DFT results

Cd$_2$SSe (P3m1, No. 156), neutral Se$_{i}$ defect, 36-atom simulation cell, with respect to the elemental phases; r2SCAN (remark: doubtful: it includes the strain energy of another functional's geometry); formation energy: 1.28 eV
Ga$_6$PNAs$_3$Sb (P1, No. 1), Ge$_{As}$ defect (site 3 of 3), sublattice concentration 1/12; r2SCAN; density of states N(E) averaged over approximately E$_F$ ± 0.4 eV: 0.087 states/eV per atom
In$_3$AlAs$_3$Sb (Amm2, No. 38); PET-MAD-S 1.6 (machine-learned potential); mean atomic volume: 28.6 Å3/atom
cesium calcium bromide (CsCaBr$_3$) (P6$_3$/mmc, No. 194), (10$\bar{1}$0) facet, film thickness 20.0 Å; LDA (remark: doubtful: it includes the strain energy of another functional's geometry); surface energy per unit area: 0.12 J/m²
WSeS (C2/m), sheet, 1 layer; r²SCAN+D3(BJ)-ATM; theoretical band gap: 1.82 eV; vs measured: WSeS (P3m1): optical gap 1.89 eV (film, 1 layer, 4 K, reflectance contrast and photoluminescence)
iron hafnium manganese oxide (Fe$_4$HfMnO$_8$) (F$\bar{4}$3m, No. 216); PBE (remark: not the ground state); enthalpy of formation: -1.52 eV per atom
sodium cobalt tin oxide (Na$_2$CoSnO$_4$) (C2/m, No. 12), neutral V$_{O}$ defect (next to 2 Co, 3 Na and 1 Sn), 32-atom host supercell; PBE; average outward breathing displacement of the defect's nearest neighbours: 0.034 Å; maximum host-atom displacement: 0.223 Å
gallium aluminum arsenide (GaAl$_2$As$_3$) (Imm2, No. 44), (010) facet, film thickness 18.3 Å; r2SCAN; theoretical minimum direct band gap: 1.921 eV
LiCuClBr (11$\bar{2}$0) (P3m1, No. 156), film thickness 3.9 Å; r2SCAN; CBM depth below vacuum: 2.35 eV
Ni$_2$InBi intermetallic (Pmn2$_1$, No. 31), (100) facet, film thickness 8.1 Å; PW91; work function φ: 4.08 eV
stishovite (SiO2) (P42/mnm), (001) surface, 4.0 Å film; PBEsol+D3; CBM depth below vacuum: 4.86 eV; vs measured: SiO2 (phase not stated): electron affinity 0.9 eV
AlB$_2$N$_2$P (100) (Imm2, No. 44), film thickness 6.4 Å; PBE+D3 (remark: doubtful: it includes the strain energy of another functional's geometry); surface energy per unit area: 2.12 J/m²